Calculated properties

crystal & symmetry & system & theory & remark & calculated direct band gap [eV] & measured \\
\hline
Mg$_2$GeSe$_4$ & Pnma, #62 & - & B3LYP & - & 2.80 & band gap 2.02 eV (orthorhombic, single crystal) \\
inverse spinel magnesium indium sulfide & Imma, #74 & - & vdW-DF2 & - & 0.49 & - \\
Li2WO3(TeO3) & P21/c & - & HSE06+D3 & - & 4.85 & - \\
rutile magnesium fluoride & - & using the r²SCAN-relaxed structure & an optimally tuned hybrid & - & 13.31 & optical gap 11.8 eV (single crystal) \\
3R-indium monoselenide & - & - & HSEsol & - & 1.19 & smallest direct gap 1.35 eV (rhombohedral) \\
CASN (CaAlSiN$_3$) & Cc, #9 & - & r²SCANh & - & 4.62 & CaAlSiN3 (alloy, Cmc21): band gap 5.0 eV \\
CaI2 & P-3m1 & on the r2SCAN+rVV10 structure & QSGW & - & 7.01 & - \\
pyrochlore yttrium dititanate & Fd$\bar{3}$m, #227 & - & HSE06 hybrid DFT & - & 4.56 & - \\
orpiment (arsenic trisulfide) & - & - & B3LYP & it relaxed far from the starting structure & 3.69 & As2S3 (phase not stated): smallest direct gap 2.9 eV (single crystal, optical absorption and reflectivity) \\
lutetium oxide (Lu$_2$O$_3$) & Ia$\bar{3}$, #206 & - & r²SCANh & - & 5.05 & band gap 5.5 eV (optical edge) \\
ZnS2 & Pa-3 & - & optB88-vdW & - & 1.74 & - \\
TlSe-type thallium indium diselenide & - & - & r2SCAN meta-GGA & - & 1.04 & smallest direct gap 1.36 eV (TlSe type, single crystal, forbidden direct transition fit, optical absorption) \\